DFT results

Sr3Cu2Zn2As4 (No. 164); SevenNet-l3i5 (machine-learned potential); shear modulus (Hill average) 28.05 GPa; Young's modulus (Hill average) 71.36 GPa; elastic constant C11 108.7 GPa; elastic constant C12 37.58 GPa; elastic constant C13 29.94 GPa; elastic constant C33 69.95 GPa
ZrTi2PdNi3P4 (No. 6), -1.5% biaxial strain in the (001) plane; DFT-PBEsol; density of states within about 0.4 eV of the Fermi level 0.431 states/eV per atom; energy relative to the unstrained cell 6.180 meV/atom; mean in-plane stress, positive in tension -4.685 GPa
Heusler MnNi2Sb (Fm-3m); DFT-PBEsol; density of states within about 0.2 eV of the Fermi level 0.550 states/eV per atom; mean Fermi velocity 4.542 10⁵ m/s; spin polarisation near the Fermi level -11.16 %; largest spin moment on one atom 3.493 μB
cubic BaFeO3 (Pm-3m), +1.2% uniaxial strain along [111]; optPBE-vdW; volume 12.5 Å³ per atom; vs observed: unstrained BaFeO3 (R3m): volume 13.08 Å³/atom (293 K, diffraction)
La2SnBr2 (No. 166); PET-OMat-S+D3(BJ) (machine-learned potential); volume 34.9 Å³ per atom
Pt3PdCo4 (P4mm); DFT-PBEsol; density 15.02 g/cm³; mean distance to the nearest neighbour 2.552 Å; lattice constant a 2.660 Å; lattice constant c 14.50 Å; mean distance from the Co site to its 12 nearest neighbours 2.595 Å
TaZnGa2 (No. 123), on the lattice of TaZnAl2; WC (remark: doubtful); mean Fermi velocity 6.107 10⁵ m/s
Rh2O3(II)-type Fe2O3 (Pbcn), -2.25% biaxial strain in the (100) plane; vdW-DF2; magnetic moment 1.50 μB per atom; vs observed: unstrained Fe2O3 (maghemite): saturation moment per atom 0.472 μB (powder)